hexagonal pentatantalum trisilicide
functional: DFT (PBE)
remark: doubtful: it includes the strain energy of another functional's geometry
heat of formation: -0.49 eV per atom
observed: Ta5Si3 (I4/mcm): formation enthalpy = -439 kJ/mol (powder, Knudsen effusion or EMF measurements)